{"formula": "2H-MoTe2", "sg": "P63/mmc", "case": "sheet, 1 layer", "xc": "rev-vdW-DF2", "cleavage energy [J/m2]": 0.4}
{"formula": "ScSbSeTe2", "sg": "R3m", "case": "isolated sheet, 1 ML", "xc": "LAK", "remark": "doubtful: it includes the strain energy of another functional's geometry", "formation energy per atom [eV atom⁻¹]": -0.6}
{"formula": "MnSe2", "sg": "Pa-3", "xc": "PBEsol", "remark": "not the ground state", "a-axis lattice constant [angstrom]": 5.795}
{"formula": "B1 NaF", "case": "Ag_Na, 1 of 16 replaced", "xc": "PBE", "remark": "doubtful: it includes the strain energy of another functional's geometry", "substitution energy E_sub [eV]": 3.7}
{"formula": "InAlGa2O6", "sg": "R3", "xc": "r2SCAN", "G_Hill [GPa]": 96.56, "Young's modulus (Voigt–Reuss–Hill average) [GPa]": 252.3, "C11 [GPa]": 387.3, "C12 [GPa]": 176.1, "C13 [GPa]": 125.2, "C33 [GPa]": 341.8}
{"formula": "Janus SnSSe", "sg": "P3m1", "case": "sheet, 2 layers", "xc": "HSE06@PBE", "computed min. direct gap [eV]": 1.866}
{"formula": "β-GaSe", "sg": "P63/mmc", "case": "sheet, 2 layers", "xc": "PBE0@PBE", "computed energy band gap [eV]": 2.9, "measured": "GaSe (P63/mmc): band gap 2.3 eV (film, 3 layers, 77 K, scanning tunnelling spectroscopy)"}
{"formula": "PdNiGaAs", "sg": "Pmn21", "case": "(010) surface plane, thickness t = 11.3 Å", "xc": "LDA", "remark": "doubtful: it includes the strain energy of another functional's geometry", "specific surface energy [J/m2]": 1.7}